We ran HSE06+D3 on ordered In₀.₆₂₅Ga₀.₃₇₅Se₀.₈₇₅S₀.₁₂₅ [#156] (+1.6% (0001) biaxial strain) and found that its calculated lowest direct bandgap is 1.030 eV, its strain energy is 3.765 meV atom⁻¹ and its average in-plane normal stress (+ tensile, − compressive) is 1.398 GPa.

We ran r2SCAN+D3(BJ) on F2 O6 P2 Si1 [#147] (-1.5% (0001) biaxial strain) and found that its calculated lowest direct bandgap is 7.606 eV.

When stannite Cu₂ZnSnS₄ (+1.5% strain applied along the [110] axis) is calculated with HSE03, the calculated lowest direct bandgap is 1.050 eV.

When CuCNO [P63mc] is calculated with TPSSh, the calculated lowest direct bandgap is 2.552 eV and the median energy of optical transitions is 8.098 eV.

When SnPbGe4Si10 [Amm2] (+0.75% biaxial strain in the (010) plane) is calculated with r2SCANh, the calculated lowest direct bandgap is 1.026 eV.

We ran evGW0@r2SCAN on C2 Hg1 N2 O2 [#64] and found that its calculated lowest direct bandgap is 6.452 eV. Experimentally, it has an optical gap of 4.4 eV (optical measurement).

When Ag2 S4 Sn1 Zn1 [#40] is calculated with HSE06, the calculated lowest direct bandgap is 1.154 eV.

When As2 Se4 Sn1 Te1 [#1] is calculated with GW (G0W0@HSE06), the calculated lowest direct bandgap is 1.977 eV.

When AgS2TaO7 [Cmcm] (+0.8% biaxial strain in the (100) plane) is calculated with SCAN+rVV10, the calculated lowest direct bandgap is 2.554 eV.

We ran HSE06 on MgZnS2 [P-4m2] (+1.5% biaxial strain in the (001) plane) and found that its calculated lowest direct bandgap is 3.658 eV, its strain energy is 2.062 meV atom⁻¹ and its average in-plane normal stress (+ tensile, − compressive) is 1.060 GPa.

We ran M08-SO on ordered Ga₀.₅Al₀.₅P₀.₅As₀.₅ [#25] (external pressure of 6 GPa) and found that its calculated lowest direct bandgap is 3.885 eV.

We ran DD-RSH-CAM on KClF6 [R-3m] and found that its calculated lowest direct bandgap is 7.314 eV.